Calculated properties

## lutetium orthoniobate (LuNbO4) (P-4m2, #115)
DFT-PBE results
volume: 11.5 Å³/atom

## β-quartz germanium(IV) oxide (P6_222, #180)
MS2 results
volume: 16.9 Å³/atom
lab value: GeO2 (P42/mnm): volume 9.22 Å³/atom (diffraction)

## Ruddlesden-Popper Ba3Zr2S7 (I4/mmm, #139), -1.6% isotropic strain within the (001) plane
r2SCAN+D3(BJ)-ATM results
volume: 26.0 Å³/atom
lab value: unstrained Ba3Zr2S7 (I4/mmm): volume 26.55 Å³/atom (295 K, diffraction)

## MgInAlO4 (R3m, #160), pressure: 1.5 GPa
MACE-MPA-0 (machine-learned potential) results
volume: 11.4 Å³/atom

## Ta3Mn8Al (P3m1, #156)
DFT-PBE results
volume: 12.8 Å³/atom

## Fe2O3 (R-3c), +1% uniaxial strain along [11-20]
DFT-PBE results
volume: 8.8 Å³/atom
lab value: unstrained Fe2O3 (R-3c): volume 10.06 Å³/atom (diffraction)

## scheelite-type lead tungsten oxide, pressure: 6 GPa
CHGNet 0.3.0 (machine-learned potential) results
volume: 14.3 Å³/atom
lab value: PbWO4 (I41/a) at ambient pressure: volume 14.99 Å³/atom (290 K, diffraction)

## SnSiO4 (P2, #3), +1.5% [010] uniaxial strain
PET-OMat-S (machine-learned potential) results
volume: 16.0 Å³/atom

## cubic disilver oxide
rSCAN results
volume: 17.9 Å³/atom
lab value: volume 17.50 Å³/atom (diffraction)

## Ge3Si3N8 (R3, #146), -1.5% isotropic strain within the (0001) plane
MACE-MPA-0+D3(BJ) (machine-learned potential) results
volume: 10.3 Å³/atom

## AuBO2 (R-3m)
MACE-MPA-0 (machine-learned potential) results
volume: 9.0 Å³/atom

## C3Si (P3m1, #156)
DFT-PBE results
volume: 8.2 Å³/atom

## tetragonal potassium metaniobate, +0.8% [100] uniaxial strain
r2SCAN+D3(BJ) results
volume: 12.9 Å³/atom
lab value: unstrained KNbO3 (P4mm): volume 12.98 Å³/atom (diffraction)

## Mn6GaBi (P-6m2, #187)
SevenNet-0 (machine-learned potential) results
volume: 14.0 Å³/atom

## ScGaN2 (P3m1, #156), +1% isotropic strain within the (11-20) plane
BLYP results
volume: 13.9 Å³/atom

## zinc tin diarsenide (ZnSnAs2) (R3m, #160)
PET-OMat-S (machine-learned potential) results
volume: 26.4 Å³/atom
lab value: ZnSnAs2 (I-42d): volume 25.04 Å³/atom (diffraction)